Calculated properties

r2SCAN predicts that rutile lead dioxide (uniaxial [100] strain of +1.5%, laterally clamped) has an average nearest-neighbor distance ⟨d_NN⟩ of 2.183 angstrom, a minimum first-shell distance around O of 2.183 angstrom and a longest O bond length in the first coordination shell of 2.185 angstrom.

PBEsol predicts that cubic TiAgCu2 (space group Fm-3m) has a ν_H of 0.361.

HISS predicts that tetragonal LiFeBr4 (space group I-4) has a computed electronic band gap of 3.74 eV.

SOGGA predicts that hexagonal LiAuGe2 (space group P-6m2) has a formation energy per atom of 0.58 eV/atom.

r2SCAN gives trigonal SrPtTeO6 (space group P312) (-4.5% isotropic strain within the (0001) plane) (remark: without LO-TO splitting) a maximum zone-center phonon frequency (no LO-TO splitting) of 698 cm⁻¹.

SevenNet-l3i5 (machine-learned potential) predicts that Sb3Se2 (space group R-3m) (-3.6% biaxial strain in the (0001) plane) has a lowest ω_opt(Γ) (< 0 if imaginary) of 28.87 cm⁻¹.

HSE06 gives rhombohedral ordered Sc0.6Ga0.4N (space group R-3m) (in the unit cell of Sc3In2N5) a computed electronic band gap of 2.10 eV.

rev-vdW-DF2 gives tetragonal W2S (space group P4/nmm) a density of states within about 0.2 eV of the Fermi energy of 0.575 states/eV per atom.

PBEsol predicts that MgCd4ZnTe6 (space group P3m1) has an atomic volume of 33.0 Å³ per atom.

r2SCAN gives tetragonal Pd2Au2Sn (space group I4/mmm) an atomic volume of 17.1 Å³ per atom.

PBEsol gives trigonal Cd5HgTe6 (space group P3m1) an elastic constant C33 of 70.79 GPa, an elastic constant C44 of 11.41 GPa, a ν_H of 0.350, a longitudinal acoustic velocity (polycrystalline average) of 3.103 km/s, an isotropic aggregate V_S of 1.489 km/s and an elastic Debye temperature θ_D of 153.5 K.

r2SCAN gives monoclinic Pb2Ge2PAs3 (space group C2) (in the unit cell of Cd2Ge2PAs3) a density of states within about 0.2 eV of the Fermi energy of 0.131 states/eV per atom.

r2SCAN predicts that AlN (space group Fm-3m) (-1.2% biaxial strain in the (001) plane) has a mass per unit volume of 4.196 g/cc, an average nearest-neighbor distance ⟨d_NN⟩ of 1.995 angstrom, a minimum first-shell distance around N of 1.995 angstrom, a longest N bond length in the first coordination shell of 2.038 angstrom and a lattice strain perpendicular to the (001) planes of 0.965 %. In the lab, unstrained AlN (2H, P63mc) shows a density of 3.26 g/cm³.

r2SCAN predicts that rhombohedral ZnGa4P4S (space group R3m) (+0.5% isotropic strain within the (11-20) plane) has a static dielectric constant ε_0 of 11.0.

LDA gives hexagonal BaAu2Cu3 (space group P6/mmm) a density of states within about 0.2 eV of the Fermi energy of 0.392 states/eV per atom.

vdW-DF gives trigonal HfReS2Te2 (space group P3m1) a formation energy per atom of -0.60 eV/atom.

SG4 gives tetragonal NaCuC2 (space group P4/mmm) an atomic volume of 17.1 Å³ per atom.

PET-OMat-S (machine-learned potential) gives monoclinic ordered Ge0.625Si0.375 (space group Cm) (-2% isotropic strain within the (010) plane) a lowest ω_opt(Γ) (< 0 if imaginary) of 63.89 cm⁻¹.

PBEsol gives NaDyS2 (space group R-3m) (+2% biaxial strain in the (11-20) plane) a density of states within about 0.2 eV of the Fermi energy of 1.475 states/eV per atom, an average electron speed at the Fermi level of 0.456 10⁵ m/s, a spin polarization near the Fermi level of -100 %, a maximum atom-resolved spin moment of 4.819 μ_B, a strain energy of 5.163 meV/atom and an average in-plane stress (tensile positive) of 1.814 GPa.

r2SCANh+SOC gives tetragonal lanthanum tantalate (space group I41/a) (under 1.5 GPa pressure) a computed electronic band gap of 6.10 eV.

r2SCAN gives tetragonal GaAl2As2Sb (space group I-4m2) (+1.5% uniaxial strain parallel to [100]) a lowest ω_opt(Γ) (< 0 if imaginary) of 72.22 cm⁻¹, an isotropic average of the lattice thermal conductivity tensor at 300 K of 35.20 W m-1 K-1, a phonon thermal conductivity perpendicular to the c-axis at 300 K of 38.73 W m-1 K-1 and a lattice thermal conductivity (κ_xx + κ_yy + κ_zz)/3 at 300 K with one isotope per element of 35.95 W m-1 K-1.

PBEsol gives tetragonal CrWPt10 (space group I4/mmm) an atomic volume of 14.8 Å³ per atom.

vdW-DF2 predicts that trigonal LaY2LuO6 (space group P3m1) (biaxially strained by -1.5% in the (0001) plane, cell otherwise fixed) (remark: doubtful: the cell isn't fully relaxed) has a strain energy of 7.533 meV/atom and an average in-plane stress (tensile positive) of -5.350 GPa.

HSEsol predicts that V3SnO8 (space group Immm) has an atomic volume of 10.0 Å³ per atom.

HSE06+D3 gives monoclinic ordered Hf0.5Zr0.5S2 (space group P2/m) (-3% uniaxial strain parallel to [010]) a longest Zr bond length in the first coordination shell of 2.564 angstrom and an average transverse strain of 0.571 %.

PET-OMat-S (machine-learned potential) gives tetragonal KAuS2 (space group P4/mbm) a Hill-averaged shear modulus G_H of 10.11 GPa, a polycrystalline Young's modulus (Hill) of 26.84 GPa, an elastic constant C11 of 33.17 GPa, an elastic constant C12 of 16.38 GPa, an elastic constant C13 of 12.25 GPa and an elastic constant C33 of 110.2 GPa.

HSEsol gives cubic Rb2MgCdF6 (space group Fm-3m) (+2.25% isotropic strain within the (001) plane) a computed electronic band gap of 7.01 eV.

PBEsol predicts that trigonal SrCaNI (space group P-3m1) has an elastic constant C33 of 92.97 GPa, an elastic constant C44 of 27.65 GPa, a ν_H of 0.247, a longitudinal acoustic velocity (polycrystalline average) of 4.461 km/s, an isotropic aggregate V_S of 2.587 km/s and an elastic Debye temperature θ_D of 296.5 K.

HSEsol predicts that monoclinic ZrRh5 (space group P2/m) has a density of states within about 0.4 eV of the Fermi energy of 0.702 states/eV per atom.

r2SCAN+D3(BJ)-ATM gives 2H-cuprous aluminate (-2.4% isotropic strain within the (11-20) plane) an atomic volume of 9.5 Å³ per atom. Experimentally, unstrained CuAlO2 (P63/mmc) has a volume of 9.99 Å³/atom (diffraction).

r2SCAN gives LiHfIrSi (space group F-43m) a computed direct band gap of 2.617 eV.

HSE06 predicts that trigonal TaNb5S6 (space group P-31m) (biaxially strained by +3% in the (0001) plane, cell otherwise fixed) has a lowest ω_opt(Γ) (< 0 if imaginary) of 60.37 cm⁻¹.